With r²SCAN+U, we obtain for triclinic NbO₂₄P₆W₃ (P1, #1) a volume magnetization μ0M of 0.12 T.
With DFT-r2SCAN, we obtain for monoclinic As₂O₇Zn₂ (C2/c, #15) a formation energy relative to the convex hull of 0.0 meV/atom, a cohesive energy of 4.08 eV per atom and a density ρ of 4.84 g/cc.
With DFT-r2SCAN, we obtain for tetragonal C₂CoMnY (I4̄m2, #119) an Y 4d contribution to N(EF) in states per eV per Y atom of 0.51, a Mn 3d contribution to N(EF) in states per eV per Mn atom of 0.84, a Co 3d contribution to N(EF) in states per eV per Co atom of 0.49 and a C 2p contribution to N(EF) in states per eV per C atom of 0.14.
Calculations on monoclinic CsO₇P₂Yb (P2₁/c, #14) with DFT-r2SCAN yield a Bader volume averaged over Cs sites of 36.6 Å³, a Bader volume averaged over Yb sites of 12.3 Å³, a Bader volume averaged over P sites of 2.8 Å³ and a Bader volume averaged over O sites of 17.2 Å³.
Calculations on Mg5Zn3 (P63/mcm) with DFT-r2SCAN yield a NN Mg–Zn separation of 2.76 angstrom.
Calculations on monoclinic AgCaSr (C2/m, #12) with DFT-r2SCAN yield a width of the photon-energy range with hyperbolic dispersion of 0.00 eV and an average interband ε₂ between 800 and 2500 nm of 20.
As measured, CrCuO2 (R-3m) has an ordered moment of 2.8 μB (for Cr, give or take 0.2, the largest moment of an elliptical helix, at 5 K, by neutron diffraction, on a single crystal). With DFT-HSE06, we obtain for monoclinic CrCuO₂ (C2/m, #12) a largest magnitude of the magnetisation integrated over one Cr-centred atomic sphere of 2.47 μ_B.
Calculations on orthorhombic NiP₂Zr₃ (Pnma, #62) with DFT-r2SCAN yield a L* value of 75, a colour parameter a* of 0.00, a color parameter b* of 3 and a CIE 1976 a,b chroma of 3.
Calculations on orthorhombic Al₅Ga₃ (Cmmm, #65) with DFT-r2SCAN yield an ε2^inter(0.5 eV) of 138, an ε2^inter(0.75 eV) of 56, an ε2^inter(1 eV) of 35, an ε2^inter(1.25 eV) of 39, an ε2^inter(1.5 eV) of 49 and an ε2^inter(2 eV) of 21.
With r²SCAN shifted to the HSE06 gap + SOC, we obtain for BaAgPoF (P4/nmm) an index of refraction at 589 nm for light polarized perpendicular to the c-axis of 3.09 and a refractive index nc at 589 nm of 2.94.
Calculations on AgAu2Zn4 (P21/m) with DFT-r2SCAN yield an ε2^inter(0.5 eV) of 100, an ε2^inter(0.75 eV) of 68, an ε2^inter(1 eV) of 55, an ε2^inter(1.25 eV) of 49, an ε2^inter(1.5 eV) of 41 and an ε2^inter(2 eV) of 29.
With DFT-r2SCAN, we obtain for the 119Sn Mössbauer resonance in tetragonal CaRh₂Sn (P4/mmm, #123) a chemical isomer shift of tin relative to SnO₂ or CaSnO₃ of 1.46 mm/s, a Mössbauer quadrupole splitting of tin of -0.74 mm/s, an electric field gradient (EFG) Vzz at tin nuclei of 8.96 ×10²¹ V/m² and an asymmetry parameter η of the Sn EFG tensor of 0.00.
Calculations on La5IrGa2 (Pbam) with DFT-r2SCAN yield a worst-axis resistivity scaling figure of merit ρ0 × λ of 34.2 ×10⁻¹⁶ Ω m².
With r²SCAN+rVV10, we obtain for monoclinic C₁₂H₇N₂O₇Pr (Cc, #9) an elastic stiffness C46 of 3.3 GPa.
Calculations on rhombohedral Pd₆SiSr₂ (R3̄m, #166) with DFT-HSE06 yield a calculated bandgap energy of 0.00 eV.
Calculations on Sc8P3Te4Se (R-3m) with DFT-r2SCAN yield a Te 5p electron count per atom (filled states) of 4.7, an EF-referenced center of mass of the occupied Te 5p partial DOS of -3.88 eV, a Se 4p electron count per atom (filled states) of 4.7 and an EF-referenced center of mass of the occupied Se 4p partial DOS of -5.07 eV.
With r²SCAN+rVV10, we obtain for orthorhombic Ba₂InO (Cmcm, #63) a real part of the dielectric function at 633 nm of 1.9 and an optical dielectric constant (imaginary part, 633 nm) of 16.
With r²SCAN + SOC, we obtain for monoclinic C₆H₄BrHgNO₂ (C2/c, #15) a r²SCAN energy gap with spin-orbit interaction of 2.99 eV.
Calculations on orthorhombic La₃SiZn₃ (Imm2, #44) with DFT-r2SCAN yield an atomic volume of 25.7 Å³/atom.
With DFT-r2SCAN, we obtain for NaBS2 (R-3c) a bulk/shear modulus ratio of 3.22, a vl of 3.94 km s⁻¹, a sound velocity vT (shear mode) of 1.85 km s⁻¹, a Debye sound velocity vD of 2.08 km s⁻¹, a TD of 226 K and a minimum lattice contribution to the thermal conductivity of 0.57 W/(m K).
Calculations on AuSbSe (Pmn21) with r²SCAN+rVV10 yield a reflectivity for light of wavelength 450 nm of 47 %, a reflectivity for light of wavelength 550 nm of 48 %, a reflectivity for light of wavelength 633 nm of 52 % and a reflectivity for light of wavelength 650 nm of 52 %.
Calculations on monoclinic O₆SrV₂ (C2/c, #15) with DFT-r2SCAN yield an elastic stiffness C11 of 50.3 GPa, an elastic stiffness C12 of 33.4 GPa, an elastic stiffness C13 of 16.5 GPa, an elastic stiffness C22 of 38.3 GPa, an elastic stiffness C23 of 8.5 GPa and an elastic stiffness C33 of 68.9 GPa.
With r²SCAN+U+rVV10, we obtain for tetragonal AgI₄Mn (I4̄, #82) an electric field gradient (EFG) Vzz at silver nuclei of 0.31 ×10²¹ V/m², an asymmetry parameter η of the Ag EFG tensor of 0.00, an electric field gradient (EFG) Vzz at manganese nuclei of 1.07 ×10²¹ V/m², an asymmetry parameter η of the Mn EFG tensor of 0.00, a magnitude of CQ(Mn) of 8.56 MHz and a highest Mn NQR frequency of 2.57 MHz.
Calculations on tetragonal AlBaMgSn₂ (I4̄m2, #119) with DFT-r2SCAN yield an average Bader charge of Ba of 1.25 e, an average Bader charge of Mg of 1.50 e, an average Bader charge of Al of 0.52 e and an average Bader charge of Sn of -1.64 e.